Simulation summary

Task: estimate the SevenNet-l3i5+D3(BJ) (machine-learned potential) result for CuHFCl in R3m.
Answer: volume per atom 17.9 Å³/atom

Q: What does DFT-PBEsol give for In2SbGa6Al3P12 in C2?
A: The volume per atom is 21.6 Å³/atom.

Task: estimate the DFT-r2SCAN result for Al3BiAsSb in P3m1.
Answer: volume per atom 28.0 Å³/atom

Q: What does PET-OMat-S (machine-learned potential) give for PtSn4 in Ccce?
A: The volume per atom is 24.8 Å³/atom.
In experiments on it, the volume is 23.39 Å³/atom (diffraction).

Task: estimate the GFN1-xTB (tight binding) result for ordered Sn0.2Si0.3Ge0.5 in Imm2.
Answer: volume per atom 24.7 Å³/atom

Q: What does DFT-r2SCAN give for SnPb3Se4 in Pm-3m?
A: The volume per atom is 29.0 Å³/atom.

Q: What does DFT-PBE give for TaReSi4 in C2/m?
A: The volume per atom is 13.9 Å³/atom.

Task: estimate the MACE-MPA-0 (machine-learned potential) result for HfZrGeTiO8 in P2.
Answer: volume per atom 12.9 Å³/atom

Task: estimate the PBE+D3(BJ) result for Al2GaB3N3P3 in P-62m.
Answer: volume per atom 14.3 Å³/atom

Task: estimate the MACE-MPA-0 (machine-learned potential) result for ScAlB2N4 in Pm.
Answer: volume per atom 8.8 Å³/atom

Q: What does Stillinger-Weber (force field) give for Cd2ZnSSe2 in Cm?
A: The volume per atom is 25.0 Å³/atom.

Task: estimate the CHGNet 0.3.0 (machine-learned potential) result for CoPtNi in P3m1.
Answer: volume per atom 12.8 Å³/atom

Task: estimate the PBE+D3(BJ) result for NbWS4 in Cm.
Answer: volume per atom 17.8 Å³/atom

Task: estimate the DFT-PBEsol result for Ti4CSe in F222.
Answer: volume per atom 16.2 Å³/atom

Q: What does GFN1-xTB (tight binding) give for B2AsN in P-4m2?
A: The volume per atom is 9.6 Å³/atom.

Task: estimate the EAM (force field) result for NiAl in R-3m.
Answer: volume per atom 13.3 Å³/atom
In experiments on NiAl (Pm-3m), the volume is 11.96 Å³/atom (diffraction).

Q: What does PET-MAD-S 1.6 (machine-learned potential) give for epsilon-Hf3N2?
A: The volume per atom is 13.8 Å³/atom.

Task: estimate the PBE+D3 result for In2AlGaS6 in R3.
Answer: volume per atom 20.0 Å³/atom

Q: What does DFT-PBE give for W3Ru3Al2Si in P-6?
A: The volume per atom is 14.9 Å³/atom.

Task: estimate the DFT-PBEsol result for half-Heusler TiNiSi.
Answer: volume per atom 14.0 Å³/atom
Measurements on TiNiSi (Pnma) find a volume of 13.19 Å³/atom (diffraction).

Q: What does DFT-PBE give for ordered Al0.75In0.25P in P-43m?
A: The volume per atom is 22.1 Å³/atom.

Q: What does PET-OMat-S (machine-learned potential) give for NbW3 in Cmmm?
A: The volume per atom is 16.6 Å³/atom.

Task: estimate the PET-OMat-S+D3(BJ) (machine-learned potential) result for Mg2ZnSi3N6 in Cm.
Answer: volume per atom 10.7 Å³/atom

Task: estimate the GFN1-xTB (tight binding) result for ordered Al0.5Ga1.5O3 in Cm.
Answer: volume per atom 11.1 Å³/atom

Task: estimate the SevenNet-0 (machine-learned potential) result for HfSnSi2O8 in Fmm2.
Answer: volume per atom 23.6 Å³/atom

Task: estimate the DFT-PBEsol result for CdAlGaTe4 in I-4.
Answer: volume per atom 31.5 Å³/atom

Task: estimate the DFT-PBE result for RuNi in R-3m.
Answer: volume per atom 12.5 Å³/atom

Q: What does DFT-PBE give for InBi in P4/nmm?
A: The volume per atom is 31.3 Å³/atom.
Measurements on InBi (P4/nmm) find a volume of 29.88 Å³/atom (diffraction).

Q: What does DFT-PBEsol give for Ta2NbCo8Al in C2/m?
A: The volume per atom is 11.9 Å³/atom.

Task: estimate the PET-OMat-S (machine-learned potential) result for Ti3Cr2N5 in C2/m.
Answer: volume per atom 9.3 Å³/atom

Q: What does DFT-PBEsol give for Pb2CdS2Se in P-3m1?
A: The volume per atom is 24.3 Å³/atom.

Q: What does DFT-PBE give for Ga3Al2As4Sb in Imm2?
A: The volume per atom is 24.9 Å³/atom.